Calculated properties

Task: estimate the WC result for Sn3GeS8 [C2].
Answer: calculated Eg 1.95 eV

Task: estimate the PBE0 result for Ga5Sb3Se3 [Pmm2] (on the lattice of Al5Sb3Se3).
Answer: calculated Eg 1.37 eV

Q: What does HSE06 give for MgSnO3 [C2/m]?
A: The calculated Eg is 3.92 eV.
As measured, MgSnO3 (phase not stated) has an optical gap of 3.38 eV (film, direct allowed, spray-deposited from 1:1 Mg:Sn solution, annealed at 500 C, Tauc plot).

Q: What does TASK give for Cs2FO3Sb [I4mm, #107]?
A: The calculated Eg is 1.75 eV.

Task: estimate the HSE06 result for C15 LaRh2 [Fd-3m, #227].
Answer: calculated Eg 0.00 eV
As measured, it has a band gap of 0 eV (a metal, no gap).

Q: What does r2SCAN give for MoNiTi [Fmmm, #69]?
A: The calculated Eg is 0.00 eV.

Task: estimate the TASK result for O3SiSr [P212121, #19].
Answer: calculated Eg 7.50 eV

Q: What does sX-LDA give for ScInCO [R-3m]?
A: The calculated Eg is 0.23 eV.

Q: What does HSE06 give for Pb3SeSnTe3 [P4/mmm, #123] ((001) in-plane biaxial strain of +3%, no out-of-plane cell relaxation)?
A: The calculated Eg is 0.38 eV.

Q: What does HSE06 give for CInTa2 [P63/mmc, #194]?
A: The calculated Eg is 0.00 eV.

Q: What does HSE06 give for CHfNbSb [P63mc, #186]?
A: The calculated Eg is 0.00 eV.

Task: estimate the evGW0@r2SCAN result for CaGe3S4 [Pm] (+2.4% biaxial strain in the (010) plane).
Answer: calculated Eg 1.19 eV

Q: What does HSE06 give for Bi2MgRb2Sr [P-4m2, #115]?
A: The calculated Eg is 0.96 eV.

Task: estimate the r2SCAN result for PdSiTe [F-43m].
Answer: calculated Eg 0.00 eV

Task: estimate the HISS result for ordered Ga0.5Al0.5N [P2/m, #10].
Answer: calculated Eg 3.81 eV

Q: What does vdW-DF-cx give for MgAuZn2 [P4/mmm]?
A: The calculated Eg is 0.00 eV.

Q: What does LDA give for HI2K [I4/mcm, #140]?
A: The calculated Eg is 3.51 eV.

Task: estimate the PBEsol result for TiAu2 [I4/mmm] (+0.8% uniaxial strain along [100]).
Answer: calculated Eg 0.00 eV

Q: What does LDA give for I4MgNb [R-3m, #166] (in the MgVI4 lattice)?
A: The calculated Eg is 0.00 eV.

Q: What does B1WC give for Br2Cs [C2/m, #12]?
A: The calculated Eg is 3.09 eV.

Task: estimate the rVV10 result for Se4Sn3 [C2/m, #12].
Answer: calculated Eg 0.00 eV

Task: estimate the GW (G₀W₀@HSE06) result for MoS2 [R3m] (on the lattice of MoSe2).
Answer: calculated Eg 1.01 eV

Q: What does DD-r2SCANH give for InN4Sc2Y [P2/m, #10]?
A: The calculated Eg is 1.95 eV.

Q: What does rMS-RPBEl give for TaAuAl [P4/nmm]?
A: The calculated Eg is 0.00 eV.

Q: What does PBEsol give for BaZnOSe [P63mc] (on the lattice of BaZnOS)?
A: The calculated Eg is 2.26 eV.

Task: estimate the r2SCAN+D3(BJ)-ATM result for Ag3NbS2TeSe [Cm] (+2% biaxial strain in the (001) plane).
Answer: calculated Eg 1.43 eV

Task: estimate the RS-DDH result for Al3BN4 [P-43m, #215] (under 1.5 GPa).
Answer: calculated Eg 5.16 eV

Task: estimate the LDA result for LuMo5 [P4/mmm, #123] (in the LaMo5 lattice).
Answer: calculated Eg 0.00 eV

Task: estimate the HSE06 result for BeTe [F-43m, #216] (-0.5% uniaxial strain parallel to [001]).
Answer: calculated Eg 2.65 eV
As measured, unstrained BeTe (F-43m) has a band gap of 2.8 eV (indirect).

Task: estimate the HSE06 result for Al2GaInN4 [R3m, #160] (-3.6% biaxial strain parallel to (0001)).
Answer: calculated Eg 1.95 eV

Q: What does HSE12 give for L12 Ni3Sn [Pm-3m, #221] (+3% biaxial strain parallel to (001))?
A: The calculated Eg is 0.00 eV.
When unstrained Ni3Sn (P63/mmc) is measured, the band gap is 0 eV (a metal, no gap).

Q: What does rVV10 give for HfSeTe [P3m1] (+3.6% uniaxial strain along [11-20])?
A: The calculated Eg is 0.00 eV.